formula  symmetry  system  functional  result  expt.
Cs2SrCaCl6  Fm-3m  -  DD-RSH-CAM  theoretical minimum direct band gap 8.509 eV  -
Ag<sub>2</sub>BeGeTe<sub>3</sub>Se  P1  on the lattice of BeAg2SnTe3Se  PBEsol  theoretical minimum direct band gap 0.236 eV  -
β-TaNO  P21/c  +1.6% biaxial strain in the (010) plane, other dimensions held  PBE0+SOC  theoretical minimum direct band gap 4.048 eV  unstrained TaNO (P21/c): smallest direct gap 2.67 eV (powder, optical)
ferroelectric lithium niobate  #161  -  HSE06  theoretical minimum direct band gap 5.156 eV; total energy with respect to the P4mm structure -62.85 meV per atom  smallest direct gap 4.3 eV (single crystal, 298 K, direct transition)
trigonal Nb$_2$TiBaO$_8$  #164  ε = +3% along [11-20], all other strain components zero  rev-vdW-DF2  theoretical minimum direct band gap 2.808 eV  -
rhombohedral ordered Mg$_{0.75}$Zn$_{0.25}$S  #160  -  HSE06  theoretical minimum direct band gap 3.905 eV  -
zinc-blende ZnSe  F-43m  -  revPBE0  theoretical minimum direct band gap 3.179 eV  band gap 2.58 eV (298 K)
tetragonal TlRb$_3$Cl$_4$  #139  -  DD-RSH-CAM  theoretical minimum direct band gap 6.546 eV  -